Calculated properties

Compound, Space group, lab value, Functional, Remark, Result
Co3O4, Fd-3m, "highest zone-centre phonon = 691 cm⁻¹ (normal cubic spinel, Raman)", LAK, without LO-TO splitting, highest phonon wavenumber at q = 0 (without LO–TO splitting) 675 1/cm
B2CNi2Tm, "I4/mmm, #139", "B2CNi2Tm (phase not stated): Debye temperature = 320 K (1.5 to 400 K, calorimetric, specific heat)", r²SCAN+D4, -, longitudinal wave velocity vl 6.13 km s⁻¹; transverse sound speed cT 3.16 km s⁻¹; Debye temperature (ΘD) 477 K
alpha-B4Na2O7, "P-1, #2", "formation enthalpy = -786.6 kcal/mol (298 K, crystalline)", r²SCAN+rVV10, -, heat of formation -2.55 eV atom⁻¹
O21Pb4Se6V2, "Fdd2, #43", -, PBE+D3, D3 may have made this false, heat of formation -1.28 eV atom⁻¹
ErAu, Pm-3m, volume = 21.94 Å³/atom (diffraction), "PET-OMat (a learned potential that was trained on PBE), at its own relaxed structure and not DFT's", -, volume per atom 22.7 Å³/atom
bcc Cr, -, bulk modulus = 160 GPa (bcc), HSE06+D3, -, bulk modulus K 116 GPa
C15 ZrV2, Fd-3m, volume = 17.01 Å³/atom (diffraction), r²SCANh, -, volume per atom 17.6 Å³/atom
Ba3GeS5, "Pnma, #62", "band gap = 3.0 eV (orthorhombic, single crystal)", DFT-HSE06, -, calculated minimum direct band gap 3.33 eV
CeIr2, "Fd-3m, #227", "a = 7.581 Å (single crystal, single-crystal X-ray diffraction)", PBE+D3, -, a-axis length 7.550 Å
Al2FeO4 spinel, -, formation enthalpy = -470 kcal/mol (298 K), rVV10, -, heat of formation -2.57 eV atom⁻¹
beta-MgMoO4, "C2/m, #12", -, AM05, -, a-axis length 10.335 Å; b 9.344 Å; length of lattice vector c 7.059 Å; beta 106.67 deg
L10 IrNb, -, "a = 2.848, c = 3.863 Å (diffraction)", LAK, -, a-axis length 2.899 Å; length of lattice vector c 3.885 Å